| compound | symmetry | system | theory | remark | result | measured |
|---|---|---|---|---|---|---|
| calcite-type ferric borate | - | - | DFT-LDA | not the ground state | density of electronic states g(E) within roughly 0.2 eV on either side of the Fermi level 0.924 states/eV per atom; degree of spin polarisation around EF -49.49 %; highest spin magnetic moment among all atomic sites 3.312 Bohr magnetons | ordered moment = 4.7 μB (for Fe, at 77 K) |
| ordered Mg0.5Zn0.5Se | No. 156 | P3m1 order with 12% unlike pairs | DFT (PBE) | - | E_f -1.0 eV atom⁻¹ | - |
| ZnLa4HgSe8 | No. 82 | - | PET-MAD-S 1.6 (machine-learned potential) | - | volume per atom 32 Å³ per atom | - |
| defect chalcopyrite cadmium gallium telluride | - | +2.4% biaxial strain in the (001) plane | DFT (PBEsol) | - | lattice parameter a 6.238 Å; length of lattice vector c 11.49 Å; ρ 5.662 g cm⁻³; average nearest-neighbor distance 2.667 Å; minimum distance from Ga to its nearest neighbors 2.641 Å; distance from gallium to the furthest atom in its first coordination sphere 2.644 Å | unstrained CdGa2Te4 (defect chalcopyrite, I-4): density = 5.77 g/cm³; unstrained CdGa2Te4 (thiogallate, I-4): a = 6.093, c = 11.81 Å |
| germanium monoselenide (GeSe) | - | two-dimensional structure, -3% biaxial strain in its plane | DFT (PBE) | - | average nearest-neighbor distance 2.548 Å; out-of-plane distance between the outermost atoms 2.693 Å; minimum distance from Se to its nearest neighbors 2.548 Å; distance from selenium to the furthest atom in its first coordination sphere 2.647 Å | - |
| KO4Cl | No. 216 | - | DFT (PBE) | without LO-TO splitting | highest Γ-point phonon frequency 1016 cm-1 | - |
| W6PtCu | No. 200 | - | revPBE | - | density of electronic states g(E) within roughly 0.2 eV on either side of the Fermi level 0.878 states/eV per atom | - |
| monoclinic GaAlO3 | No. 12 | - | DFT (PBEsol) | - | E_f -2.5 eV atom⁻¹ | - |
| PtCo3Si4 | Amm2 | - | DFT (PBE) | - | density of electronic states g(E) within roughly 0.2 eV on either side of the Fermi level 0.475 states/eV per atom; degree of spin polarisation around EF -39.48 %; highest spin magnetic moment among all atomic sites 0.593 Bohr magnetons | - |
| ordered Mg0.5Zn0.5O | No. 156 | P3m1 order with 50% unlike pairs | DFT (PBE) | - | E − E(P3m1 order, 33% unlike pairs) -2.708 meV atom⁻¹ | - |
| Fe2RhNi | No. 123 | - | DFT (PBE) | doubtful | density of electronic states g(E) within roughly 0.2 eV on either side of the Fermi level 1.030 states/eV per atom; degree of spin polarisation around EF -73.95 % | - |
| Pb3HfNb2O9 | No. 65 | +0.5% biaxial strain in the (001) plane | WC | - | density of electronic states g(E) within roughly 0.4 eV on either side of the Fermi level 0.311 states/eV per atom; energy relative to the unstrained structure 0.847 meV atom⁻¹; average in-plane stress (σxx + σyy)/2 (tensile > 0) 1.888 GPa | - |
| Y2Ti2O5S2 | I4/mmm | at 12 GPa | DFT (PBEsol) | - | lowest zone-center optical phonon frequency (negative if imaginary) 73.00 cm-1 | - |
| Ti2Nb2CN3 | No. 47 | -1% uniaxial strain along [010] | DFT (PBEsol) | - | density of electronic states g(E) within roughly 0.2 eV on either side of the Fermi level 0.399 states/eV per atom; energy relative to the unstrained structure 2.264 meV atom⁻¹; uniaxial stress (tension positive) -6.697 GPa | - |
| ScInN2 | P4/mmm | +1.5% uniaxial strain along [001], other dimensions held | DFT (PBE) | - | calculated energy band gap 0.3 eV | - |
| TiMoS4 | No. 187 | on the lattice of MoWS4 | LDA (VWN) | doubtful | density of electronic states g(E) within roughly 0.2 eV on either side of the Fermi level 0.160 states/eV per atom | - |
| MoSTe | - | two-dimensional structure | HSE06 hybrid DFT | - | calculated energy band gap 0.4 eV | - |
| SnCO4 | No. 3 | - | DFT (PBEsol) | - | volume per atom 11 Å³ per atom | - |
| Zr2WTiO8 | Pm | - | DFT (PBEsol) | doubtful | E_f -2.9 eV atom⁻¹ | - |
| Al2B2N3P | Pmm2 | at 2 GPa | rev-vdW-DF2 | - | harmonic average of the effective mass of holes over crystal directions 0.850 mₑ | - |
| CsCl-type iron rhodium | - | - | WC | - | density of electronic states g(E) within roughly 0.2 eV on either side of the Fermi level 1.074 states/eV per atom; mean Fermi velocity ⟨vF⟩ 3.016 10⁵ m/s; degree of spin polarisation around EF -77.18 %; highest spin magnetic moment among all atomic sites 3.163 Bohr magnetons | ordered moment = 3 μB (CsCl structure, for Fe, neutron scattering) |
| cubic zinc sulphide | - | +1.5% uniaxial strain along [111] | DFT (PBEsol) | without LO-TO splitting | highest Γ-point phonon frequency 278 cm-1 | unstrained ZnS (F-43m): highest zone-centre phonon = 277 cm⁻¹ (Raman scattering at room temperature) |
| BiSbSeTe2 | No. 11 | - | PBE+D3 | - | E_f -0.3 eV atom⁻¹ | - |
| ordered AlAs0.75Sb0.25 | No. 38 | on the lattice of Ga4As3Sb | DFT (PBEsol) | - | K0 70 GPa | - |